Measurements on SiO2 (P42/mnm) find a = 4.179, c = 2.665 Å (powder).
Task: estimate the RPBE result for silicon dioxide in P42/mnm (rutile phase).
Answer: unit cell dimension a 4.272 Å and unit-cell parameter c 2.697 Å

Q: What does LDA on r2SCAN+rVV10 geometries give for an unsupported (011) nanosheet comprising 8 cationic layers of orthorhombic Pca21-ZrO2 (polar axis ∥ c, double-sided NH3 adsorption at 3 per 38 Å² per face) (remark: not checked against measurements; includes the effect of the field from its faces' net charge; the bare film is only metastable; it may have no barrier to the lower form; only metastable)?
A: The integral adsorption energy per NH3, starting from the uncovered film (negative for exothermic uptake) is -1.288 eV.

Q: What does optB86b-vdW on r2SCAN geometries give for Si-site Na (Na_Si) in zirconium disilicide in Cmcm (most stable of the symmetry-inequivalent sites, chemical-potential limits from the pure elements or the onset of spontaneous vacancies, other compounds neglected) (remark: not checked against measurements)?
A: The solution energy of Na under Zr-rich conditions, relative to bulk Na is 0.84 eV and the solution energy of Na under Si-rich conditions, relative to bulk Na is 1.84 eV.

Task: estimate the PBEsol result for a single Fe adatom at an A step (with a square microfacet) of Au(111) (remark: the adatom is metastable, as it's lower once it enters or rearranges the surface).
Answer: relative energy of the lower-edge step site (terrace = 0) -0.958 eV

Task: estimate the PBEsol on HSE06 geometries result for Pb on Zn's site in wurtzite ZnO in P63mc (charge +1, spin 1/2, about C3v symmetry, nucleus: Zn with 4 O at 1.95 to 2.00 Å, 3.32 Å from the atom with the most spin, mean of 3 alike) (remark: the isotropic part lacks core polarization).
Answer: ⁶⁷Zn Fermi contact parameter a -2.12 MHz and axial component (A∥ − A_iso)/2 of the ⁶⁷Zn hyperfine tensor 0.31 MHz

Q: What does rev-vdW-DF2//r2SCAN+rVV10 give for NO adsorbed on Ge(100)-(2×1), with one H on each dimer atom (coverage 0.78 per nm², reacted: its N on 2 Ge, inserted into a surface bond, and in the surface 1 Ge-Ge bond opened) (remark: not checked against measurements; other products may be lower)?
A: The adsorption energy of the reacted state relative to the gas-phase molecule (negative if exothermic) is -0.69 eV.

Task: estimate the G0W0@ωB97X-D3(BJ)//ωB97X-D3(BJ) result for gaseous Rh(acac)3 (name: tris(acetylacetonato)rhodium) (remark: not checked against measurements).
Answer: electron binding energy of occupied level 7, numbered downward from the highest with degenerate levels taken together 11.1 eV, electron binding energy of occupied level 8, numbered downward from the highest with degenerate levels taken together 12.0 eV, electron binding energy of occupied level 9, numbered downward from the highest with degenerate levels taken together 12.4 eV, electron binding energy of occupied level 10, numbered downward from the highest with degenerate levels taken together 12.8 eV, electron binding energy of occupied level 11, numbered downward from the highest with degenerate levels taken together 12.8 eV and electron binding energy of occupied level 12, numbered downward from the highest with degenerate levels taken together 13.5 eV

Q: What does r2SCAN on HSE06 geometries give for an Y–Mg defect pair (Y_Al–Mg_Al) in α-aluminium oxide (spin-1 center in the +1 charge state, symmetry close to C1)?
A: The spin population summed over all Al atoms is -0.03 electrons, the spin population summed over all Mg atoms is 0.00 electrons, the spin population summed over all O atoms is 2.02 electrons and the spin population summed over all Y atoms is 0.01 electrons.

Q: What does transition-state theory on ωB97M-V//r2SCAN+rVV10 give for the ligand transfer F* + CH3COCl → Cl* + CH3COF, which hands Cl to a top Li atom (originally bonded to 5 F) on LiF (100) surface (1.18 nm² supercell) (remark: r2SCAN+rVV10 missed its lab check on barriers; a lower path may exist; the saddle may be that of another motion)?
A: The log10 of the rate of passing over the activation barrier in s⁻¹ per available site, gas reactant at 1 Torr, 150 °C is -10.7, the log10 of the rate of passing over the activation barrier in s⁻¹ per available site, gas reactant at 1 Torr, 250 °C is -8.5, the log10 of the rate of passing over the activation barrier in s⁻¹ per available site, gas reactant at 1 Torr, 350 °C is -6.9, the base-10 logarithm of the forward rate constant in s⁻¹ at 150 °C, with the adsorbed state as the initial state is -3.3, the base-10 logarithm of the forward rate constant in s⁻¹ at 250 °C, with the adsorbed state as the initial state is -0.4 and the base-10 logarithm of the forward rate constant in s⁻¹ at 350 °C, with the adsorbed state as the initial state is 1.6.

Q: What does HSE06 give for a Zn–Li defect pair (Zn_Ga–Li_Ga) in wurtzite gallium(III) nitride in P63mc (charge -1, spin 1, about Cs symmetry, nucleus: Ga with 4 N at 1.90 to 1.95 Å, 1.95 Å from the atom with the most spin, mean of 2 alike)?
A: The ⁶⁹Ga quadrupole coupling constant is 18.1 MHz, the EFG asymmetry parameter η is 0.65, the site spin magnetisation (Voronoi-cell integration) is -0.006 electrons, the site-projected net spin of s character (PAW sphere) is -0.006 electrons, the integrated p spin density inside the atomic PAW sphere is -0.011 electrons and the atomic d spin population ρd (PAW sphere) is 0.009 electrons.

Q: What does HSE06 give for wurtzite GaN co-doped with Sr (25% of cation sites) and Ti (25% of cation sites) (cell and ions relaxed to zero stress, one Ga24Sr12Ti12N48 SQS cell, single ferroelectric domain) (remark: the same calculation in r2SCAN+rVV10 missed its lab check)?
A: The piezoelectric charge coefficient (d33) is 8.7 pm/V, the piezoelectric charge coefficient (d31) is -3.5 pm/V, the piezoelectric charge coefficient (d15) is -3.8 pm/V and the effective d33,f of a film clamped by its substrate, along c is 5.36 pm/V.

Task: estimate the r²SCAN result for an In atom (bonded to 5 O; to 6 O without the defect; 2.26 Å from the defect) at an O vacancy (charge +2; the missing O was bonded to 2 In and 1 Ga; nearest metals In at 2.3 Å, Ga at 2.3 Å, In at 2.4 Å, Ga at 3.2 Å and In at 3.4 Å) in amorphous In-Ga mixed oxide with a molar In-to-Ga ratio of 3:1 (remark: not checked against measurements; a learned potential made the glass; includes a lasting rearrangement of the glass; without the cell's charged background, about 0.2 eV higher per unit of positive charge; with the core hole its sign may differ).
Answer: initial-state chemical shift of the In 1s binding energy from its mean in the defect-free film 0.53 eV and defect-induced initial-state shift in the In 1s binding energy of the same atom 0.49 eV

Task: estimate the RPBE on r2SCAN geometries result for antimony in place of an ruthenium atom in amorphous Ru50Ti50 (site-averaged) (remark: not checked against measurements; a learned potential made the glass; sites were chosen for an easy hop of the host's atom).
Answer: defect-pair binding energy with a neighbouring V_Ru (positive: attractive, negative: repulsive) 0.36 eV

Q: What does r²SCAN give for Si on C's site next to interstitial O in 4H-SiC in P63mc (4H polytype, charge -2, on the C site with 4 Si at 1.88 to 1.90 Å) (remark: such values missed their lab check)?
A: The mean C 1s BE shift vs. defect-free bulk in the initial-state approximation (2 atoms 2.6 Å from the defect centre, lower-valued of 2 groups at this distance) is -1.45 eV, the C 1s BE(defective) − BE(pristine), initial state only, 2-atom mean for the higher-valued of 2 kinds of site at 2.6 Å from the defect centre is -1.10 eV, the C 1s binding energy shift relative to defect-free bulk in the initial-state approximation (single atom 3.4 Å from the defect centre) is -1.44 eV and the initial-state chemical shift of the C 1s binding energy with respect to the defect-free host, averaged over 2 atoms located 4.0 Å from the center of the defect is -0.56 eV.

Q: What does G0W0@ωB97X-D3(BJ)//ωB97X-D3(BJ) give for gaseous SnCl4(py) (name: tetrachloro(pyridine)tin) (remark: not checked against measurements)?
A: The electron binding energy of occupied level 14, numbered downward from the highest with degenerate levels taken together is 17.1 eV, the electron binding energy of occupied level 15, numbered downward from the highest with degenerate levels taken together is 17.1 eV, the electron binding energy of occupied level 16, numbered downward from the highest with degenerate levels taken together is 17.4 eV, the electron binding energy of occupied level 17, numbered downward from the highest with degenerate levels taken together is 19.1 eV, the electron binding energy of occupied level 18, numbered downward from the highest with degenerate levels taken together is 21.8 eV and the electron binding energy of occupied level 19, numbered downward from the highest with degenerate levels taken together is 23.9 eV.

Task: estimate the r²SCAN result for Ni substituting for Al at the coincidence interface of NiAl(110) with N-terminated wurtzite AlN(000-1) (substituting on the most open Al site, one antisite atom per 0.93 nm², matched at 8:11 surface cells, rotated by 12.4°, AlN strained by 3.7% and -2.7%) (remark: not checked against measurements; an idealized interface, with no sites tried inside the AlN).
Answer: segregation energy from substitutional solution in the NiAl bulk (negative when the solute is bound) 0.76 eV

Q: What does HSE06 give for Si-site Ta (Ta_Si) in zincblende Ge0.5Si0.5 (using elemental reference phases for the atomic chemical potentials) (remark: a hybrid suits this metal reservoir poorly; not checked against measurements)?
A: The E_form at the VBM (q = -1) is 4.08 eV.

Task: estimate the r²SCAN result for H_i in the interfacial region of Si3N4 on Si(111) (on the a-Si3N4 side, 3.1 Å from interface 2, bonds to Si: 2 at charge +1, 1 at charge -1) (remark: one site in one model; one charge is only metastable; includes a wider rearrangement of the stack; the H stays a proton, with its electrons on the stack's own atoms; not converged with the cell's size; the same calculation in HSE06 missed its lab check).
Answer: (+1/0) charge transition level above the Si VBM 1.45 eV

Q: What does r²SCAN give for a Ga atom (bonded to 4 O; to 5 O without the defect; 2.36 Å from the defect) at an O vacancy (charge +2; the missing O was bonded to 2 In and 2 Ga; nearest metals In at 2.2 Å, Ga at 2.3 Å, Ga at 2.4 Å, In at 2.7 Å and Ga at 3.3 Å) in amorphous InGaZnO4 (a-InGaZnO4) (remark: such values missed their lab check; a learned potential made the glass)?
A: The ⁷¹Ga quadrupolar coupling constant C_Q is 9.4 MHz and the EFG asymmetry parameter η is 0.58.

Q: What does r2SCAN+rVV10//rev-vdW-DF2 give for SiCl4* dissociation to SiCl3* + Cl* on the (111) face of Si-terminated NiSi2 carrying 3.5 CH3 per nm² (supercell area of 1.15 nm²) (remark: not checked against measurements)?
A: The reaction energy with each species adsorbed separately is -0.86 eV.

Q: What does HSE06 give for an H atom in an interstitial position near the boundary between orthorhombic HfO2(100) and amorphous SiO2 (o-HfO2, d = 4.0 Å from interface 2, coordinated by 1 O for q = +1 and by 3 Hf for q = -2) (remark: one site in one model; this method missed its lab check; includes rebonding)?
A: The configuration coordinate displacement ΔQ for the +1/-1 transition is 8.5 amu^½ Å.

Q: What does r²SCAN give for Pt on Ti's site in tetragonal SrTiO3 in I4/mcm (net spin 0 μB at charge 0 and 1 μB at charge -1) (remark: one charge would lose its carrier to a band; depends on the cell's size; may include a distortion of the host itself; from an extrapolated curve; such values missed their lab check)?
A: The relaxation energy in charge state -1, from the equilibrium geometry of charge state 0 is 1.09 eV and the Huang–Rhys factor in charge state -1, starting from the geometry of charge state 0 is 53.

Task: estimate the r²SCAN result for a vacancy–C defect pair (V_As–C_As) in zincblende gallium(III) arsenide (charge +2, Cs symmetry, local vibrational mode: the highest of 3, mainly a stretch of Ga-C).
Answer: proportion of the vibrational mode's kinetic energy localised on the carbon of the defect 0.93, fractional contribution to the mode kinetic energy from a Ga neighbour 1.98 Å away from the C of the defect 0.06 and vibration angle of the defect's C atom from a ⟨100⟩ direction 26 degrees

Task: estimate the DD-r2SCAN result for In-site Ir (Ir_In) in cubic indium(III) phosphide in F-43m (global-minimum configuration found for each charge state) (remark: the spin is unsure).
Answer: ΔV_rel (q = -1, EF = EV) -15.0 Å^3, trace of the relaxation volume tensor for q = -1, EF at the CBM -29.1 Å^3, dE_f/dε_∥ ((001) biaxial strain, tension positive, charge state -1, EF = E_VBM) 61 meV/% and ∂E_form/∂ε for [110] uniaxial loading with free lateral relaxation, tensile strain positive, charge -1, Fermi energy at the VBM 30 meV/%